{"compound": "MgSb2", "space_group": "No. 98", "system": "temperature: 600, bands: hse06, carriers: electrons, doping: 19", "method": "strained cells' levels (r2SCAN, without spin-orbit coupling)", "electron deformation potential [eV]": 2.0}
{"compound": "MgFe2PdO6", "space_group": "No. 146", "method": "PBEsol+DMFT at 600 K with no U on the anions, paramagnetic, at long wavelengths", "long-wavelength index of refraction from dynamical mean-field theory": 3.32}
{"compound": "B6C", "space_group": "No. 12", "experimental value": "B6C (Cmcm): volume 8.21 Å³/atom (diffraction)", "method": "DFT-r2SCAN", "average volume per atom [Å³ per atom]": 7.7}
{"compound": "La2O2Te(103)", "space_group": "No. 139", "method": "r2SCAN+rVV10", "VBM depth below vacuum [eV]": 3.69}